According to PBEsol+SOC, TaVSi (space group P-62m) has a density of states within about 0.4 eV of the Fermi level of 0.848 states/eV per atom, a largest spin moment on one atom of 0.633 μB and a largest orbital moment on one atom, in size of 0.043 μB.
According to HSE06, niobium monoxide (NbO) (space group Pm-3m) has a density of states within about 0.4 eV of the Fermi level of 0.259 states/eV per atom.
According to LDA, Au substituting for Pt (site 3 of 4) in MnFe4Pt4Ni (space group P4mm) (25% Au) (remark: not the ground state) has a density of states within about 0.4 eV of the Fermi level of 1.064 states/eV per atom, a spin polarisation near the Fermi level of -23.27 %, a net spin moment of the cell of 15.31 μB and a largest spin moment on one atom of 2.855 μB.
According to WC, the (100) surface of Pd5Ag7 (space group C2/m) (6.4 Å film) has a calculated band gap of 0.0 eV.
At the LDA level, CaCuF5 (space group P-1) (remark: not the ground state) shows a density of states within about 0.4 eV of the Fermi level of 0.494 states/eV per atom and a largest spin moment on one atom of 0.000 μB.
At the OFR2 level, F_O (4-fold site) in lithium superoxide (LiO2) (space group P2_1/c) (sublattice concentration 1/32) (remark: doubtful) shows a calculated gap between filled and empty levels of 0.015 eV.
According to r²SCAN, Ga_Ag^0 in BaAgGa3 (space group I4mm) (cell size N_atoms = 25) has a mean outward shift of the defect site's first shell of neighbours of -0.021 Å and a largest shift of a host atom of 0.026 Å.
At the SevenNet-l3i5 (machine-learned potential) level, ScIn5Sb2Te4 (space group P1) shows a transverse speed of sound in a polycrystal of 1.503 km/s and an elastic Debye temperature of 161.4 K.
At the r²SCAN+SOC level, Ba2MgAu4Ge3 (space group C222) shows a density of states within about 0.4 eV of the Fermi level of 0.416 states/eV per atom.
At the r²SCAN level, In substituting for Ge in Zr5TaGe4 (space group P4/m) (1 in 12) shows a substitution energy of 1.9 eV.
According to GGA-PBEsol, the (110) surface of MoPt5Cu4 (space group P4/mmm) (5.8 Å film) has a surface energy of 2.4 J/m².
At the r²SCAN level, CuAu-ordered copper indium sulfide (space group P-4m2) shows a lattice constant a of 3.932 Å and a lattice constant c of 5.489 Å. When it is measured, a = 3.932, c = 5.498 Å (single crystal, single-crystal X-ray diffraction).
According to HISS, Hf substituting for Y in YIrSi (space group Pnma) (6.25% Hf) has a density of states within about 0.4 eV of the Fermi level of 0.188 states/eV per atom.
According to r²SCAN+D3(BJ), Sr2P (space group Fd-3m) has a calculated band gap of 0.0 eV.
According to r²SCAN+D3(BJ), the (0 0 1) surface plane of CsTiTe2 (space group C2/c) (8.8 Å thick film) (remark: doubtful: it includes the strain energy of another functional's geometry) has a surface energy of 0.6 J/m².
According to HSE03, the (0 1 0) surface plane of Ga4BNP4 (space group Cm) (7.2 Å thick film) has an electron affinity of 3.9 eV.
According to PET-OMat-S (machine-learned potential), Y3Sc5C2N2S4 (space group Cm) has a bulk modulus of 119 GPa.
According to MVS, PtSeTe (space group P21/m) has a density of states within about 0.4 eV of the Fermi level of 0.287 states/eV per atom.
According to r²SCAN+D3(BJ)+SOC, the (0 1 0) surface plane of CuAlSTe (space group Cc) (15.9 Å thick film) has an electron affinity of 3.8 eV.
According to GGA-PBEsol, Ba4GeBr4 (space group C2/m) has a shear modulus (Hill average) of 7.11 GPa, a Young's modulus (Hill average) of 18.58 GPa, a Poisson's ratio (Hill average) of 0.307, a longitudinal speed of sound in a polycrystal of 2.486 km/s and a transverse speed of sound in a polycrystal of 1.312 km/s.
According to r²SCAN+rVV10, the (0 1 0) surface plane of Mg2ZrO4 (space group C2/m) (8.3 Å thick film) has an electron affinity of 2.3 eV.
According to HSE06, O_i^0 in YCd2BiO6 (space group R3) (30-atom cell, μ_i = μ_i(pure element)) (remark: doubtful: it includes the strain energy of another functional's geometry) has a formation energy of 1.5 eV.
According to HSE12s, a film with its surfaces parallel to the (100) planes of Ba2CdB2O6 (thickness: approx. 8 Å) has an electron affinity of 1.0 eV.
At the LDA level, a freestanding sheet of PbAt2 (space group P6_3mc) (number of layers: 1) shows an electron effective mass of 0.19 electron masses.
According to PET-OMat-S+D3(BJ) (machine-learned potential), the (0 0 1) surface plane of Ba4Bi2S (space group C2/m) (8.4 Å thick film) has a surface energy of 0.5 J/m².
At the vdW-DF level, As_Pb in inverse perovskite Ba3PbO (sublattice concentration 1/7) shows a calculated gap between filled and empty levels of 0.000 eV.
At the revTPSS level, the (11-20) surface plane of MgPbSnSe3 (space group P3m1) (10.3 Å thick film) shows a calculated band gap of 0.8 eV.
At the N12 level, the (11-20) surface plane of TaNbC2 (space group R3m) (6.2 Å thick film) shows a work function of 3.6 eV.
At the r²SCAN level, Fe5CoPtNi5 (space group Cm) (remark: doubtful: it includes the strain energy of another functional's geometry) shows an energy of mixing from Fe5Pt2Ni5 and Fe5Co2Ni5 in the C2/m structure of -0.606 meV/atom.
According to HSEsol, the (100) surface of CaPdAgSi2 (space group I-4m2) (4.2 Å film) has a work function of 3.6 eV.
According to SevenNet-0 (machine-learned potential), Pt2NiAl4 (space group R-3m) has a formation energy of -0.9 eV per atom.
At the r²SCAN+SOC level, As_Se (site 1 of 3) in Ag3BiSe4 (space group Pmn2_1) (sublattice concentration 1/16) (remark: doubtful: it includes the strain energy of another functional's geometry) shows a substitution energy of 0.9 eV.